First-principles data

zinc-blende indium monophosphide in F4̄3m, neutral P monovacancy (VP), periodic cell with 32 atoms by WC (remark: doubtful) -> net spin magnetic moment per cell 0.333 μB, largest local spin magnetic moment μ_spin 0.013 μB
ilmenite-type zinc tin trioxide, (0001)-oriented surface, 4.8 Å thick film by PBE+D3(BJ) -> electron affinity χ 4.5 eV
RuCuAl₄ in R3̄m, neutral Cu on the Ru site (CuRu), periodic cell with 24 atoms by r²SCAN -> average displacement of first-nearest-neighbor atoms away from the defect site 0.022 angstrom, max. displacement of host atoms 0.033 angstrom
In₂Ga₆As₆BiP in Imm2 by GFN1-xTB (tight binding) -> V/N 26 Å³/atom
MgCd₂Te₃ in Cm by PBE0@PBE -> calculated Eg 2.6 eV
rock-salt SrTe in Fm-3m, (110) surface, 4.7 Å film by GGA-PBE -> calculated direct band gap 2.072 eV [measured: bulk SrTe (Fm-3m): smallest direct gap = 3.6 eV (optical spectroscopy)]
KCrS2 in R-3m by optB88-vdW -> largest local spin magnetic moment μ_spin 2.936 μB [measured: ordered moment = 3.04 μB (for Cr, by neutron scattering)]
TaVO₅ in Pmn2₁, (1 0 0)-oriented surface, 9.4 Å thick film by GGA-PBE -> E_vac − E_VBM 6.6 eV
orthorhombic tungsten hemicarbide, (0 0 1)-oriented surface, 5.2 Å thick film by GGA-PBEsol -> γ_surf 3.5 J m⁻²
Ni₂GeSi in P2₁/m, (0 1 0)-oriented surface, 5.1 Å thick film by GGA-PBEsol -> γ_surf 1.9 J m⁻²
CSi₇ in P3m1, (112̄0)-oriented surface, 7.3 Å thick film by WC -> γ_surf 0.9 J m⁻²
Sb₂SeTe₂ in R3m by LDA -> calculated direct band gap 0.191 eV [measured: Sb2SeTe2 (R-3m): band gap = 0.34 eV (296 K, optical transmission)]